compound & symmetry & case & observed & method & remark & result \\
\hline
InGa2AlSb4 & Pmm2 & - & - & PET-OMat-S (machine-learned potential) & - & lowest optical-branch frequency at the BZ center (negative for an imaginary mode) 39.61 cm^-1 \\
Li$_{2}$TaNbO$_{6}$ & R$\bar{3}$, No. 148 & +3% strain applied along the [11$\bar{2}$0] axis & - & DFT-PBEsol & - & mean lateral strain ε$_{lat}$ -0.619 % \\
Al2NP & R3m & - & - & PBE+D3(BJ) & - & formation energy from the elements -0.69 eV atom⁻¹ \\
wurtzite AlN & - & +1% strain along the [0001] axis, no transverse cell relaxation & - & DFT-PBEsol & - & directional harmonic mean hole mass ⟨1/m$_{h}$*⟩⁻¹ 0.654 m0; strain energy 1.106 meV atom⁻¹; tension-positive uniaxial stress 3.562 GPa \\
Co$_{2}$Au$_{2}$In$_{3}$Al$_{3}$ & Pm, No. 6 & (001) biaxial strain, ε = +1.2% & - & DFT-PBE & doubtful & D(E) averaged from about 0.2 eV below to about 0.2 eV above E$_{F}$ 0.342 states/eV per atom \\
InGaO3 & R32 & -1% biaxial strain in the (11-20) plane & - & DFT-PBE & doubtful & directional harmonic mean hole mass ⟨1/m$_{h}$*⟩⁻¹ 2.422 m0 \\
In2Sc3Al3N8 & Pm & - & - & DFT-PBE & - & volume per atom 13.3 Å3/atom \\
Ba$_{3}$MnPtO$_{6}$ & R$\bar{3}$c, No. 167 & - & - & PBE+U & - & maximum spin magnetic moment on a single atom 4.590 Bohr magnetons \\
Mg$_{3}$Y$_{2}$Sb$_{4}$ & P$\bar{4}$3m, No. 215 & - & - & mBJ & - & theoretical smallest valence-to-conduction band gap at the same k-point 1.723 eV \\
W5GeSi2 & Ima2 & - & - & DFT-PBEsol & - & formation energy from the elements -0.11 eV atom⁻¹ \\
Sc$_{3}$AlN$_{4}$ & R$\bar{3}$m, No. 166 & - & - & PET-MAD-S 1.6 (machine-learned potential) & - & formation energy from the elements -2.00 eV atom⁻¹ \\
Pb$_{2}$SnCd$_{2}$Te$_{5}$ & R3m, No. 160 & - & - & TPSS & - & volume per atom 31.7 Å3/atom \\
Al4HfZrC5 & R3m & -2% biaxial strain in the (0001) plane & - & DFT-r2SCAN & - & lattice parameter along the a axis 3.261 Å; c 41.22 Å; density 5.744 g/cm3; average nearest-neighbour interatomic distance 2.060 Å; minimum first-shell distance around C 1.913 Å; maximum first-shell bond length around carbon 2.356 Å \\
PbSi$_{9}$ & I$\bar{4}$, No. 82 & - & - & DFT-PBE & - & Debye temperature from elastic constants 463.3 K \\
Ba$_{2}$TiNbO$_{6}$ & P4/mmm, No. 123 & (001) biaxial strain, ε = -2% & - & DFT-PBE & - & lattice parameter along the a axis 3.995 Å; c 8.259 Å; density 6.444 g/cm3; average nearest-neighbour interatomic distance 2.173 Å; strain along the (001) plane normal 1.408 % \\
Ag$_{3}$Cu$_{3}$Sb$_{2}$ & Pmm2, No. 25 & - & - & LAK & - & D(E) averaged from about 0.2 eV below to about 0.2 eV above E$_{F}$ 0.244 states/eV per atom \\
SrCaSn$_{2}$O$_{6}$ & Fm$\bar{3}$m, No. 225 & at 7.5 GPa & - & DFT-r2SCAN & - & volume per atom 12.7 Å3/atom \\
ZrOS & P3m1, No. 156 & - & - & vdW-DF & - & bulk modulus K 48 GPa \\
AgAsS$_{2}$ & R$\bar{3}$m, No. 166 & - & - & SCAN & doubtful & electron band mass 0.24 m0 \\
wurtzite ZnTe & P6$_{3}$mc, No. 186 & - & ZnTe (P63mc): band gap 2.3 eV (nanostructure, micro-photoluminescence of single nanowires at room temperature) & PBE0@PBE & - & theoretical smallest valence-to-conduction band gap at the same k-point 2.981 eV \\
In$_{2}$GaP$_{3}$ & Imm2, No. 44 & - & - & optB88-vdW & without LO-TO splitting & highest phonon wavenumber at q = 0 (without LO–TO splitting) 356 cm^-1 \\
ZrMoN2 & P-6 & - & - & SevenNet-l3i5 (machine-learned potential) & - & lowest optical-branch frequency at the BZ center (negative for an imaginary mode) 71.51 cm^-1 \\
VSe$_{2}$ & P$\bar{3}$m1, No. 164 & - & - & r2SCAN+rVV10 & - & net spin moment 0.00 μ_B/atom \\
K$_{2}$CdZnAs$_{2}$ & P$\bar{6}$m2, No. 187 & - & - & PET-OMat-S (machine-learned potential) & - & lowest optical-branch frequency at the BZ center (negative for an imaginary mode) 39.86 cm^-1 \\
ScGa$_{2}$AlO$_{6}$ & R3, No. 146 & +1.2% strain applied along the [0001] axis & - & DFT-PBEsol & - & directional harmonic mean hole mass ⟨1/m$_{h}$*⟩⁻¹ 2.144 m0; strain energy 1.065 meV atom⁻¹; tension-positive uniaxial stress 3.129 GPa \\
orthorhombic Ni$_{2}$Ge & - & (010) plane strained biaxially by +1.5%, remaining dimensions unchanged & - & CHGNet 0.3.0 (machine-learned potential) & - & strain energy 4.371 meV atom⁻¹; mean in-plane stress σ$_{∥}$ (positive = tensile) 3.827 GPa \\
SrPb$_{3}$ & Pm$\bar{3}$m, No. 221 & - & SrPb3 (P4/mmm): volume 30.84 Å³/atom (diffraction) & DFT-PBE & - & volume per atom 32.1 Å3/atom \\
Ge6S5Se & P2/m & - & - & SevenNet-0 (machine-learned potential) & - & lowest optical-branch frequency at the BZ center (negative for an imaginary mode) -147.8 cm^-1 \\
W$_{3}$SnS$_{4}$Se$_{4}$ & Pmm2, No. 25 & - & - & r2SCAN+rVV10 & doubtful: it includes the strain energy of another functional's geometry & formation energy from the elements -0.48 eV atom⁻¹ \\
CaV2O6 & Fm-3m & - & CaV2O6 (C2/m): formation enthalpy -2329.3 kJ/mol (single crystal, 298 K) & DFT-r2SCAN & - & formation energy from the elements -2.66 eV atom⁻¹ \\
HfNbTi2O8 & Pm & - & - & MACE-MPA-0 (machine-learned potential) & - & lowest optical-branch frequency at the BZ center (negative for an imaginary mode) -50.91 cm^-1 \\
W$_{4}$Se$_{7}$Te & P3m1, No. 156 & (0001) plane strained biaxially by -3.6%, remaining dimensions unchanged & - & HSE06@PBE & - & theoretical bandgap 1.12 eV \\